First-principles data

Within HSEsol, NaCl-type sodium hydride is found to have a computed direct gap E_g^dir of 5.72 eV.
Within an optimally tuned hybrid with spin-orbit coupling, Cs2Ag2TiS4 in P42/mcm (on the r2SCAN+rVV10 structure) is found to have a computed direct gap E_g^dir of 3.48 eV.
calcium magnesium silicide in No. 62 was studied in HSEsol, where its computed direct gap E_g^dir equals 0.25 eV. Experiment gives it a band gap of 0.26 eV (photoemission).
defect chalcopyrite cadmium indium telluride in No. 82 was studied in RPBE, where its computed direct gap E_g^dir equals 0.92 eV. In the lab, CdIn2Te4 (I-4) shows a smallest direct gap of 1.25 eV.
alpha-strontium phosphate was studied in PBE0, where its computed direct gap E_g^dir equals 8.33 eV.
β-gallium(II) sulfide (using the r2SCAN-rVV10 relaxed structure) was studied in HSE06, where its computed direct gap E_g^dir equals 2.76 eV. Experimentally, it has a smallest direct gap of 2.92 eV (modulated reflectance at room temperature).
InI in Cmcm (on the r2SCAN+rVV10 structure) was studied in evGW0, where its computed direct gap E_g^dir equals 2.16 eV.
TlSe-type thallium indium ditelluride was studied in HSEsol, where its computed direct gap E_g^dir equals 0.93 eV.